Calculated properties

KFeTe2 in C2/c | r2SCAN meta-GGA | energy of formation: -0.63 eV/atom
NbCs2F6 in C2/m | DFT (PBE) | volume: 20.8 Å³/atom; vs measured: NbCs2F6 (P-3m1): volume = 19.50 Å³/atom (293 K, diffraction)